Simulation summary

CsGaMnO4 in Imm2; PBE+U; net magnetization 0.43 Bohr magnetons per atom
ordered Ge0.7Si0.3 in R3m; DFT (PBEsol); volume per atom 21.9 A^3/atom
karrooite (MgTi2O5) in Cmcm; AM05; volume per atom 11.4 A^3/atom [lab value: volume 11.37 Å³/atom (diffraction)]
SrCaPb2S6 in I-42m; DFT (PBEsol); unit-cell parameter a 6.890 Å; length of lattice vector c 11.25 Å; mass per unit volume 4.568 g/cm^3; avg. NN distance rNN 2.564 Å